First-principles data

HSE06+D3(BJ) predicts that a two-dimensional structure of ScInSe2Te has a calculated smallest valence-to-conduction band gap at the same k-point of 1.669 eV.
SevenNet-l3i5 (machine-learned potential) gives Na4Mg2SeS3 (Fmm2) an average volume per atom of 26.1 Å³/atom.
MACE-MPA-0 (machine-learned potential) gives LuBi2O4Br (P4/mmm) an average volume per atom of 17.3 Å³/atom. In the lab, LuBi2O4Br (P4/mmm) shows a volume of 16.82 Å³/atom (diffraction).
PBE+D3(BJ) predicts that CsCl-type lithium auride (remark: doubtful) has an average electron speed at the Fermi level of 8.599 10⁵ m/s.
DFT (LDA) gives CaCu5-type LaCo5 a DOS near EF (about ±0.2 eV) of 1.548 states/eV per atom, a spin polarisation near the Fermi level of -80.38 % and a largest local magnetic moment (spin contribution) of 1.481 Bohr magnetons. As measured, it has an ordered moment of 1.6 μB (for Co, 293 K, time-of-flight neutron powder diffraction).
revTPSS predicts that dzharkenite (iron diselenide) (remark: doubtful: it includes the strain energy of another functional's geometry) has a ΔEf of -0.36 eV atom⁻¹. As measured, FeSe2 (Pnnm) has a formation enthalpy of -109 kJ/mol (give or take 0.052, at 298 K).
DFT (LDA) gives TiAlO3 (R3c) an average volume per atom of 9.2 Å³/atom.
SevenNet-0+D3(BJ) (machine-learned potential) gives yttrium orthoaluminate (R3m) an average volume per atom of 12.6 Å³/atom. When YAlO3 (P63/mmc) is measured, the volume is 12.34 Å³/atom (diffraction).